At the optB86b-vdW level, hexagonal YMn₆Sn₄Ge₂ (P6/mmm, No. 191) (remark: doubtful: it includes the strain energy of another functional's geometry) shows a formation energy of -0.24 eV/atom.
According to rev-vdW-DF2, trigonal HfSSe (P3m1, No. 156) has a volume of 23.2 Å^3/atom.
According to DFT-PBEsol, hexagonal Zr₃Fe₄Sb₂ (P6̄2m, No. 189) (+1.5% strain applied along the [112̄0] axis) has a lattice constant a of 6.567 Å, a cell parameter along the c axis of 3.917 Å, a D_calc of 8.329 g/cm³, an average nearest-neighbour interatomic distance of 2.479 Å, a minimum distance from Fe to its nearest neighbors of 2.406 Å and a maximum distance from Fe to its first-shell neighbors of 2.910 Å.
At the DFT-PBEsol level, Na2Mg5Sn3 (I4/mmm) shows a D_calc of 3.415 g/cm³, an average nearest-neighbour interatomic distance of 2.990 Å, a lattice constant a of 4.656 Å, a cell parameter along the c axis of 23.49 Å and an avg. NN distance at the Na site (9 neighbors) of 3.473 Å.
At the PET-OMat-S (machine-learned potential) level, trigonal CrTiNbN₃ (P3m1, No. 156) shows a volume of 9.8 Å^3/atom.
At the DFT-PBEsol level, monoclinic LiSbS₂ (C2/c, No. 15) (+1.6% strain applied along the [010] axis) shows an E(ε) − E(0) of 0.780 meV per atom and a uniaxial stress (+ tensile, − compressive) of 0.933 GPa.
According to DFT-PBE, rhombohedral GaBAs₂ (R3m, No. 160) (3 GPa) (remark: doubtful: the gap is so narrow that the bands may be inverted) has an electron effective mass of 0.11 m₀.
At the rigid-ion Morse (force field) level, rhombohedral Fe₂O₃ (R3̄c, No. 167) (+0.5% strain applied along the [11̄00] axis) shows an E(ε) − E(0) of 0.204 meV per atom and a uniaxial stress (+ tensile, − compressive) of 1.397 GPa.
When unstrained Cu2ZnSnSe4 (I-4) is measured, c = 11.347 Å (neutron powder diffraction) and the density is 5.67 g/cm³. According to DFT-PBEsol, kesterite Cu₂ZnSnSe₄ (-2% strain applied along the [110] axis) has a cell parameter along the c axis of 11.47 Å, a D_calc of 5.773 g/cm³, an average nearest-neighbour interatomic distance of 2.414 Å, a minimum distance from Sn to its nearest neighbors of 2.582 Å, a maximum distance from Sn to its first-shell neighbors of 2.591 Å and a mean transverse strain ε_trans of 0.644 %.
At the DFT-PBEsol level, tetragonal LiNiO₂ (P4/mmm, No. 123) (-0.75% (110) biaxial strain) shows a magnetization M of 0.00 Bohr magnetons per atom.
According to GFN1-xTB (tight binding), trigonal PbGe₅C₂ (P3m1, No. 156) (1.5 GPa) has a computed energy band gap of 0.00 eV.
At the PET-OMat-S (machine-learned potential) level, rhombohedral MgMn₄S₆ (R3̄, No. 148) (-1.2% (0001) biaxial strain) shows an E(ε) − E(0) of 1.440 meV per atom and a mean in-plane stress σ_∥ (positive = tensile) of -1.010 GPa.
At the PBE+U level, orthorhombic EuLu₂Se₄ (Pnma, No. 62) shows a largest local magnetic moment (spin contribution) of 6.740 Bohr magnetons.
According to DFT-PBE, Na2MoSe4 (P-62m) has a volume of 23.7 Å^3/atom.
According to rev-vdW-DF2, monoclinic BiNbTe₄ (P2₁/m, No. 11) (1 GPa) has a volume of 30.4 Å^3/atom.
At the WC level, orthorhombic TaNb₃C₂N₂ (Pmm2, No. 25) (+1% (001) biaxial strain) shows a density of states within about 0.2 eV of the Fermi energy of 0.564 states/eV per atom.
At the LAK level, LiFeZr2O6 (Pmm2) (at 8 GPa) shows a magnetization M of 0.50 Bohr magnetons per atom.
According to DFT (r2SCAN), monoclinic Al₄NPAs₂ (Cm, No. 8) (-3% (001) biaxial strain) has a volume of 17.9 Å^3/atom.
According to DFT-PBE, rhombohedral ordered KCl₀.₅Br₀.₅ (R3̄m, No. 166) has a volume of 34.9 Å^3/atom.
According to MACE-MPA-0 (machine-learned potential), rhombohedral ordered Mg₀.₅Zn₀.₅Se (R3m, No. 160) has a volume of 25.5 Å^3/atom.
Experimentally, GeO2 (P42/mnm) has a volume of 9.21 Å³/atom (diffraction). According to MACE-MPA-0 (machine-learned potential), beta-quartz GeO₂ has a volume of 16.8 Å^3/atom.
Experiment gives InBi (P4/nmm) a = 5.015, c = 4.771 Å (B10). At the DFT-PBE level, tetragonal InBi (P4/nmm, No. 129) shows a lattice constant a of 4.961 Å, a cell parameter along the c axis of 5.087 Å, a D_calc of 8.589 g/cm³, an average nearest-neighbour interatomic distance of 3.158 Å, a minimum distance from Bi to its nearest neighbors of 3.158 Å and a maximum distance from Bi to its first-shell neighbors of 3.158 Å.
At the DFT-PBE level, cubic BaMgFeH₆ (F4̄3m, No. 216) shows a volume of 10.9 Å^3/atom.
At the DFT-PBE level, orthorhombic WMoRuCo (Pmmm, No. 47) shows a volume of 14.0 Å^3/atom.